Calculated properties

Formula; Symmetry; System; Method; Remark; Result; experiment
LaYGeI₂; R3m; isolated sheet, 2-layer slab; LDA; doubtful; electron affinity 4.68 eV; -
Al₄P₃Sb; Amm2; neutral Sb_{Al} defect (next to 2 P and 2 Sb), cell size N_atoms = 32; PBE; doubtful; "net spin moment of the cell 0.365 μB; largest spin moment on one atom 0.037 μB"; -
WSSe; -; neutral Va_{S} defect in a sheet, cell size N_atoms = 36; HSE06; doubtful; electron affinity 4.36 eV; -
SnTe₂; I4₁/amd; neutral Sn_{Te} defect, supercell size: 24 atoms, chemical potential limit: Te-rich; PBEsol; -; formation energy 0.04 eV; -
Mg₃Zn₂O₅; C2/m; (100) surface, 12.9 Å thin film; LDA; doubtful: it includes the strain energy of another functional's geometry; surface energy 3.21 J/m²; -
MgZnO₂; P3m1; (112̄0) surface, 6.6 Å thin film; HSE06@PBE; -; theoretical smallest direct gap 3.782 eV; MgZnO2 (alloy, P63mc): band gap = 4.5 eV (film)
Al₄Sb₃As; P4̄3m; neutral As_{Sb} defect, supercell size: 32 atoms, reference: pure elements; PET-OMat-S+D3(BJ) (machine-learned potential); -; formation energy -0.62 eV; -
bcc In; -; (111) surface, 18.7 Å thin film; PBE+D3(BJ); doubtful: it includes the strain energy of another functional's geometry; surface energy 0.50 J/m²; In (I4/mmm): mean surface energy = 0.63 J/m² (generally measured just below melting point)
W₄MoSi₁₀; Fmmm; -; PBEsol; -; density of states within about 0.4 eV of the Fermi level 0.127 states/eV per atom; -
2H-PbI2; P-3m1; sheet, 2 layers; LDA; -; hole mass (harmonic mean over directions) 1.868 m_e; -
Cs₂HF; R3̄m; (112̄0) surface, 6.5 Å thin film; PBEsol; -; theoretical band gap 2.40 eV; -
Ag₃In₄; Amm2; -; PET-OMat-S (machine-learned potential); -; formation energy -0.01 eV per atom; -
SnGeS₂Se₂; Pm; -; PBE+D3(BJ); -; "shear modulus (Hill average) 22.11 GPa; Young's modulus (Hill average) 55.54 GPa; Poisson's ratio (Hill average) 0.256"; -
ZnSiN₂; R3m; -; PBE; -; bulk modulus 168 GPa; -
HfSn3O8; C2/m; -; HSE06; -; theoretical band gap 3.70 eV; -
Sb2S3; Pnma; -; PBE+D3(BJ); -; "theoretical widest gap near the Fermi level 1.197 eV; theoretical gap between filled and empty levels 1.197 eV"; band gap = 1.68 eV